{"formula": "ZrNbWPd", "sg": "Immm", "case": "+2% [010] uniaxial strain", "xc": "HSE06", "remark": "without LO-TO splitting", "highest-frequency Γ mode without LO–TO splitting [cm⁻¹]": 245}
{"formula": "Be3RuTi4", "sg": "Im-3m", "xc": "PET-OMAD-S (machine-learned potential)", "transverse sound velocity vt of the polycrystalline aggregate [km/s]": 3.450, "elastic Debye temperature θD [K]": 488.8}
{"formula": "L12 TiPd3", "expt.": "volume 13.94 Å³/atom (diffraction)", "xc": "EAM (force field)", "average volume per atom [Å³/atom]": 16}
{"formula": "ordered Hg0.8Zn0.2S", "sg": "I-4m2", "case": "cell parameters taken from Cd4ZnS5", "xc": "SevenNet-0 (machine-learned potential)", "lowest zone-centre optic mode frequency (negative when imaginary) [cm⁻¹]": 18.17}
{"formula": "Cd4SbAsI2", "sg": "I-4", "xc": "HSE06", "average volume per atom [Å³/atom]": 36}
{"formula": "Sr2GeAl7", "sg": "P-4m2", "xc": "PBEsol", "formation enthalpy [eV atom⁻¹]": -0.2}
{"formula": "AlGa3N2P2", "sg": "P3m1", "xc": "r2SCAN", "calculated electronic band gap [eV]": 0.0}
{"formula": "HgGa4P4Te", "sg": "R3m", "xc": "r²SCAN+rVV10", "average volume per atom [Å³/atom]": 22}